Calculated properties

* KRbZnSe2 (space group Ima2): r2SCAN V/N 31.0 Å3/atom
* lutetium tungsten nitride LuWN3 (space group P2_1/m): B3PW91 calculated direct band gap 2.515 eV
* silver cadmium aluminum telluride AgCd2AlTe4 (space group I-42m), -1.5% biaxial strain in the (001) plane: HSE06 (remark: without LO-TO splitting) top zone-centre optical mode 304 cm⁻¹
* intermetallic Pt3Pd (space group I4/mmm): r2SCAN+SOC mean density of states in a window of roughly ±0.2 eV centred on EF 1.601 states/eV per atom, average band velocity magnitude at EF 2.891 10⁵ m/s
* Cu3AsTe4 (space group I-42m): HISS mean density of states in a window of roughly ±0.2 eV centred on EF 0.086 states/eV per atom
* N (space group P6_3/mmc), at 1 GPa: MACE-MPA-0+D3(BJ) (machine-learned potential) lowest Γ-point phonon frequency excluding acoustic modes (imaginary reported as negative) -50.03 cm⁻¹
* NaZnAsO4 (space group I-4): PBEsol C33 29.64 GPa, C44 27.72 GPa, Poisson's ratio νH in the Hill approximation 0.298, longitudinal wave speed cL in a polycrystal 3.866 km/s, speed of sound (shear waves, polycrystal) 2.075 km/s, Debye temperature ΘD from the average sound velocity 283.8 K
* Ti (space group Fddd): PBEsol V/N 16.6 Å3/atom [measured: Ti (P63/mmc): volume = 17.66 Å³/atom (diffraction)]
* Cd4Hg2Se2TeS3 (space group C2), at 2 GPa: r2SCAN+rVV10 V/N 26.8 Å3/atom
* CuSbSe (space group Pnma): PBEsol V/N 24.2 Å3/atom
* h-BN (space group P63/mmc), +3% shear strain between [1-100] and [0001]: rev-vdW-DF2 energy difference ΔE with respect to the unstrained lattice 0.136 meV per atom, shear stress σs 0.172 GPa
* Cu2InGaTe4 (space group I-42m), +0.5% biaxial strain in the (001) plane: r2SCAN0 calculated direct band gap 1.556 eV [measured: Cu2InGaTe4 (alloy, I-42d): band gap = 1.27 eV (film, optical absorption)]
* intermetallic IrPtCu2Al4 (space group P3m1): PBEsol ΔEf -0.59 eV atom⁻¹
* Cd2ZnS2Te (space group P3m1): PBEsol (remark: without LO-TO splitting) top zone-centre optical mode 296 cm⁻¹
* β-Sn (space group I4_1/amd): optB86b-vdW (remark: without LO-TO splitting) top zone-centre optical mode 129 cm⁻¹ [measured: highest zone-centre phonon = 125.1 cm⁻¹ (beta-Sn, body-centred tetragonal, 300 K, Raman scattering)]
* copper platinum fluoride CuPtF6 (space group R-3), +1% uniaxial strain along [0001]: PBEsol lowest Γ-point phonon frequency excluding acoustic modes (imaginary reported as negative) 119.4 cm⁻¹
* NbVCN (space group P-6m2): PET-OMat-S (machine-learned potential) lowest Γ-point phonon frequency excluding acoustic modes (imaginary reported as negative) 119.9 cm⁻¹
* Ta4ZrNbW2Co4 (space group Amm2), +1.5% biaxial strain in the (001) plane: PET-OMAD-S (machine-learned potential) (remark: without LO-TO splitting) top zone-centre optical mode 288 cm⁻¹
* TaReS3Te (space group P3m1): r2SCAN+D3(BJ) (remark: doubtful) V/N 20.6 Å3/atom
* Ba4N2HBr (space group R-3m), +1.5% biaxial strain in the (0001) plane: PBEsol (remark: doubtful) mean high-frequency relative permittivity 6.230, orientationally averaged refractive index in the long-wavelength limit 2.496
* CdAlSbTe (space group Cm): HSE06 calculated Eg 1.70 eV
* intermetallic Sc2CuAl3 (space group Cm), on the lattice of Y2CuAl3: rVV10 mean density of states in a window of roughly ±0.2 eV centred on EF 0.748 states/eV per atom
* monoclinic HfO2 (space group P2_1/c), +2% uniaxial strain along [001]: OFR2 V/N 11.4 Å3/atom [measured: unstrained HfO2 (P21/c): volume = 11.53 Å³/atom (diffraction)]
* magnesium cadmium zinc oxide Mg2CdZnO4 (space group Cm), +0.5% biaxial strain in the (001) plane: PBEsol lowest Γ-point phonon frequency excluding acoustic modes (imaginary reported as negative) 73.46 cm⁻¹, mean high-frequency relative permittivity 4.158, orientationally averaged refractive index in the long-wavelength limit 2.039
* Sm2Rh6BC (space group Fm-3m): mBEEF (remark: doubtful: the cell isn't fully relaxed) V/N 14.7 Å3/atom
* NiAs-type IrSn (space group P6_3/mmc): SOGGA V/N 19.0 Å3/atom [measured: volume = 19.05 Å³/atom (diffraction)]
* intermetallic La2LuZr3Ga4 (space group C222): HSE06 ΔEf -0.47 eV atom⁻¹
* intermetallic Ti2WAl (space group P4/mmm): PBEsol V/N 15.8 Å3/atom
* indium lead bromide In2PbBr6 (space group R3): HSE06+D3 calculated Eg 2.86 eV
* SiGe3Te4I4 (space group P1): evGW0@r2SCAN calculated Eg 1.30 eV
* zirconium titanium gold nitride Zr2TiAuN (space group P4/mmm): PBEsol speed of sound (shear waves, polycrystal) 3.079 km/s, Debye temperature ΘD from the average sound velocity 406.0 K
* Ir2AgAuSn8 (space group I4/mmm), +2.25% shear strain between [001] and [100]: PBEsol mean density of states in a window of roughly ±0.4 eV centred on EF 0.431 states/eV per atom, energy difference ΔE with respect to the unstrained lattice 0.786 meV per atom, shear stress σs 0.503 GPa